Calculated properties

Q: What does DFT (r2SCAN) give for S4 Sr1 Y2 (Pnma, #62)?
A: The volume is 24.6 Å³/atom.

Task: estimate the DFT (r2SCAN) result for KSrBiWO6 (P42/nnm).
Answer: density 6.97 g/cm³, energy above competing phases 81 meV/atom and cohesive energy 5.26 eV/atom

Task: estimate the DFT (r2SCAN) result for YAG (Y3Al5O12) (Ia-3d).
Answer: volume 10.8 Å³/atom
In experiments on it, the volume is 10.83 Å³/atom (diffraction).

Task: estimate the the study of doping limits (r2SCAN, against HSE06's band edges) result for orthorhombic perovskite CaHfO$_{3}$.
Answer: p-type doping limit above the valence-band top 1.48 eV and n-type doping limit below the conduction-band bottom 0.50 eV